DFT results

* cubic PtS$_{2}$ (space group Pa$\bar{3}$): GFN1-xTB (tight binding) density of states within about 0.4 eV of the Fermi energy 0.543 states/eV per atom, relative energy (octahedral 1T polymorph taken as zero) -173.6 meV atom⁻¹
* GaTe, two-dimensional crystal, -0.75% uniaxial strain along a shortest lattice vector: SevenNet-0 (machine-learned potential) E$_{strained}$ − E$_{unstrained}$ 0.317 meV atom⁻¹, uniaxial membrane stress (negative in compression) -0.364 N/m
* GeSi3O8 (space group Cmmm), +3% biaxial strain in the (010) plane: rigid-ion Morse (force field) (remark: without LO-TO splitting) highest Γ-point phonon frequency 986 1/cm
* trigonal Cu$_{2}$GaAlO$_{4}$ (space group P$\bar{3}$m1): LDA atomic volume 10 Å³ per atom
* cubic LaGaO$_{3}$ (space group Pm$\bar{3}$m): SevenNet-l3i5 (machine-learned potential) formation energy -2.6 eV per atom
* CaMgZn4As4 (space group P2/m): PBE atomic volume 21 Å³ per atom
* monoclinic BiMnS$_{3}$ (space group C2/m): rev-vdW-DF2 lattice parameter a 6.411 Å, length of lattice vector b 10.92 Å, lattice constant c 6.578 Å, calculated density 5.522 g/cm3, mean nearest-neighbor separation 2.408 Å, conventional-cell β 109.9 °
* W6Mo (space group Fmmm), +1.5% uniaxial strain along [010]: PBEsol atomic volume 16 Å³ per atom
* SnSiO4 (space group P321): PBE theoretical electronic band gap 2.2 eV
* GeSc2S2Te2, sheet, -1% biaxial strain in its plane: PBEsol mean nearest-neighbor separation 2.633 Å, thickness between the outermost atoms 9.948 Å, min. Te–1NN distance 2.690 Å, maximum distance from Te to its first-shell neighbors 3.140 Å
* cubic Pb$_{3}$SnO (space group Pm$\bar{3}$m): r²SCAN formation energy -0.3 eV per atom
* alpha-VSO5 (space group P4/n), spins alternating (100) planes: PBEsol calculated density 3.382 g/cm3, mean nearest-neighbor separation 1.517 Å [observed: VSO5 (α, P4/n): density 3.36 g/cm³ (powder, X-ray density)]
* Hg2CuTi-type Mn$_{2}$CoGe: LDA (remark: doubtful) magnetic moment 0.7 μ_B/atom [observed: saturation moment per atom 0.7475 μB (polycrystal, 5 K, SQUID)]
* rhombohedral MgCdSn$_{2}$O$_{6}$ (space group R3), at 4 GPa: PBE theoretical electronic band gap 1.7 eV
* In2AlB3As6 (space group P-6): rev-vdW-DF2 atomic volume 23 Å³ per atom
* rhombohedral CSi$_{7}$ (space group R3), +0.8% biaxial strain in the (0001) plane: Tersoff (force field) E$_{strained}$ − E$_{unstrained}$ 1.179 meV atom⁻¹, direction-averaged in-plane stress σ$_{ip}$ (positive for tension) 1.514 GPa
* ideal β-cristobalite SiO$_{2}$, +2% biaxial strain in the (110) plane: PW91 atomic volume 18 Å³ per atom [observed: unstrained SiO2 (Fd-3m): volume 15.04 Å³/atom (diffraction)]
* GeTaVS$_{6}$, two-dimensional crystal: SCAN CBM depth below vacuum 5.4 eV
* monoclinic Pb$_{2}$Sn$_{4}$S$_{3}$Se$_{3}$ (space group P2/m): PBE formation energy -0.5 eV per atom
* MoRe6Co (space group P-6m2), +3% biaxial strain in the (11-20) plane, other dimensions held: MACE-MPA-0 (machine-learned potential) E$_{strained}$ − E$_{unstrained}$ 52.35 meV atom⁻¹, direction-averaged in-plane stress σ$_{ip}$ (positive for tension) 17.48 GPa
* cubic CoSi (space group F$\bar{4}$3m): PBE density of states within about 0.2 eV of the Fermi energy 0.515 states/eV per atom, mean Fermi velocity ⟨v$_{F}$⟩ 5.639 10⁵ m/s, total-energy difference E − E_P213 979.1 meV atom⁻¹
* CdTeMoO6, sheet: LDA average electron effective mass 0.98 m₀
* HfZr2TiN4 (space group Pmm2), -1% biaxial strain in the (001) plane: r²SCAN maximum distance from N to its first-shell neighbors 2.308 Å, (001) out-of-plane strain 0.545 %
* RuK2Cl3Br3 (space group R3m), (0001)-plane biaxial strain: +2%: revPBE density of states within about 0.2 eV of the Fermi energy 0.662 states/eV per atom, electron spin polarization in an energy window around E$_{F}$ -99.99 %, largest single-site spin moment (m$_{max}$) 1.445 μB